K4ZnP2 (R-3m): theory against experiment

Highest zone-center phonon (calculated without LO-TO splitting)
- calculated, DFT-PBEsol: 413.5 cm⁻¹
- calculated, DFT-r2SCAN: 418.7 cm⁻¹
- calculated, PET-OMat-S (machine-learned potential): 399.5 cm⁻¹
- calculated, PET-OMAD-S (machine-learned potential): 416 cm⁻¹
- calculated, DFT-PBE: 394.6 cm⁻¹
- calculated, SevenNet-l3i5 (machine-learned potential): 345.4 cm⁻¹
- calculated, r2SCAN+rVV10: 422 cm⁻¹
- expt.: 415 cm⁻¹ (powder, far-infrared absorption)